Compound  Symmetry  Case  Method  Remark  Result  lab value
Zn5CdS5Se  P3m1  -  HSE06 hybrid DFT  -  calculated direct gap Eg,dir 2.405 eV; mh* (harmonic average over directions) 0.480 m_0  -
ZrNb3WN5 (zirconium niobium tungsten nitride)  Imm2  -  PET-OMat-S (machine-learned potential)  without LO-TO splitting  highest optical phonon frequency at Γ 598 1/cm  -
Cu2ZnGeSe4  Pmn21  +1.6% biaxial strain in the (100) plane  r²SCANh  -  calculated direct gap Eg,dir 0.751 eV  unstrained Cu2ZnGeSe4 (I-4): band gap = 1.38 eV (powder, diffuse reflectance)
MgBeGe2P4  I-4  -  DFT (PBEsol)  -  elastic constant C13 58.63 GPa; elastic constant C33 122.0 GPa; elastic constant C44 54.89 GPa; Voigt-Reuss-Hill Poisson ratio ν_VRH 0.269; longitudinal sound speed in the polycrystalline material 6.475 km/s; aggregate shear-wave velocity VS 3.640 km/s  -
Ta7Pt6  R-3m  -0.5% uniaxial strain along [11-20]  HSE06 hybrid DFT  -  calculated band gap Eg 0.0 eV  -
LuFeSi (lutetium iron silicide)  P4/nmm  -  r2SCAN meta-GGA  -  bulk modulus B0 117 GPa  -
Al7PSb6  I-4m2  +1.5% uniaxial strain along [100]  r²SCANh  -  calculated direct gap Eg,dir 1.520 eV  -
Ta4RuCo7  P2/m  -  DFT (PBEsol)  -  DOS near EF (about ±0.4 eV) 1.391 states/eV per atom; near-EF spin polarization -7.67 %; maximum local spin moment 0.359 Bohr magnetons  -
Y2Sc2O (yttrium scandium oxide)  P4/mmm  at 4 GPa  rev-vdW-DF2  -  cell volume per atom 20 A^3/atom  -
CsHgTlCl6  P312  +3% uniaxial strain along [11-20]  MVS  -  electron effective mass m* 1.11 m_0  -
intermetallic La3Cu  P4/mmm  -  r2SCAN meta-GGA  -  E_f 0.0 eV per atom  -
intermetallic Nb5Ir4Pd  P4/mmm  -  MACE-MPA-0 (machine-learned potential)  without LO-TO splitting  highest optical phonon frequency at Γ 211 1/cm  -